SrLaAuGe (space group F-43m) by BEEF-vdW → density of electronic states g(E) within roughly 0.2 eV on either side of the Fermi level 0.132 states/eV per atom
cubic Cu$_3$AsS$_4$ (space group #215), Zn substitutional on As, 1 in 8 by r2SCAN → density of electronic states g(E) within roughly 0.4 eV on either side of the Fermi level 0.409 states/eV per atom
UPS (space group P4/nmm) by LDA → computed VBM–CBM gap 0.00 eV; vs experimental value: band gap = 0 eV (a metal, no gap)
monoclinic Al$_5$Au$_7$ (space group #12), Hg substitutional on Al (12-fold site), 1 in 15 by HSE06 → substitution energy 1.22 eV
monoclinic Ga$_4$Mg$_2$Ca$_3$ (space group #12) by r2SCAN → ΔE$_f$ -0.42 eV atom⁻¹
orthorhombic ordered Rb$_{0.5}$Li$_{0.5}$Cl (space group #63), S substitutional on Cl (4-fold site), 1 in 24 by r²SCAN+rVV10 → total magnetic moment per cell 1 μB, largest atomic spin magnetic moment 0.655 μB
Mo$_4$W$_3$Nb$_4$, (110) slab, about 9 Å thick (on the ordered crystal's own axes) by LDA → electron work function 4.08 eV
rhombohedral ordered Sn$_{0.1875}$Ge$_{0.4375}$Si$_{0.375}$ (space group #160), neutral antisite Si on the Ge sublattice (site 4 of 7), 48-atom cell, from the pure elements by r2SCAN → defect formation enthalpy ΔH$_f$ 0.07 eV
monoclinic NbTaLa$_5$O$_{12}$ (space group #5) by MACE-MPA-0 (machine-learned potential) → v$_t$ (polycrystal) 2.739 km s⁻¹, Θ$_D$ (elastic) 364.8 K
tetragonal KH$_4$F$_5$ (space group #88), Rb substitutional on K, 1 in 4 by HSE06 → computed max. energy gap near E$_F$ 9.756 eV, computed E$_{gap}$ (HOMO-LUMO) 9.756 eV
rhombohedral GaIrCaBa (space group #160) by r²SCAN+D3(BJ)-ATM+SOC (remark: doubtful: it includes the strain energy of another functional's geometry) → ΔE$_f$ -0.47 eV atom⁻¹
Cr2Co3Ni3S8 (space group F222) by r2SCAN (remark: doubtful) → density of electronic states g(E) within roughly 0.4 eV on either side of the Fermi level 0.539 states/eV per atom, degree of spin polarisation around E$_F$ -57.81 %, largest atomic spin magnetic moment 1.997 μB, E$_{mix}$ (ref. CrNi$_3$S$_4$ and CrCo$_3$S$_4$, both P$\bar{4}$3m) -52.59 meV per atom
Se (space group Pm-3m), Br substituting for Se, 1 in 32 by r2SCAN → substitution energy 0.09 eV
Na3HgF6 (space group R3), neutral Cu interstitial, 30-atom cell, from the pure elements by WC (remark: doubtful: it includes the strain energy of another functional's geometry) → defect formation enthalpy ΔH$_f$ -3.74 eV
Cu8GaAl2 (space group P-1), (100) surface, 10.6 Å film by vdW-DF3-opt2 → density of electronic states g(E) within roughly 0.2 eV on either side of the Fermi level 0.336 states/eV per atom
RuNi4Al5 (space group C2/m), (110) surface, 7.7 Å film by TM → electron work function 4.63 eV
BaAuNiF6 (space group C2) by HSE06 → net spin moment 0.11 Bohr magnetons per atom
MoSi2-type Ti2Pd (space group I4/mmm), As substituting for Pd, 1 in 9 by r2SCAN → density of electronic states g(E) within roughly 0.4 eV on either side of the Fermi level 0.740 states/eV per atom
In4GaAl3N8 (space group P3m1), B substituting for Al (site 3 of 3), 1 in 9 by r2SCAN → substitution energy 3.69 eV
Ti4Pt5Zn (space group P4/mmm), (101) surface, 11.1 Å film by r2SCAN → electron work function 4.18 eV
LaIrO4 (space group P21/c), Co substituting for Ir, 1 in 4 by N12 → density of electronic states g(E) within roughly 0.4 eV on either side of the Fermi level 0.775 states/eV per atom, degree of spin polarisation around E$_F$ -6.59 %, total magnetic moment per cell 0.826 μB, largest atomic spin magnetic moment 0.700 μB
Ba3ScPb2O9 (space group P-3m1), neutral Ba vacancy (site 2 of 2), 30-atom cell, from the pure elements by PBEsol → defect formation enthalpy ΔH$_f$ 9.38 eV
TlSbO3 (space group R-3), F substituting for O, 1 in 18 by r2SCAN → a 5.433 Å, c 21.79 Å, relative change in mean atomic volume 0.630 %
Fe4Pd5 (space group I4/mmm), Cr substituting for Fe, 1 in 12 by r2SCAN (remark: doubtful: the result may have an error that comes from the set-up or the analysis) → substitution energy 0.22 eV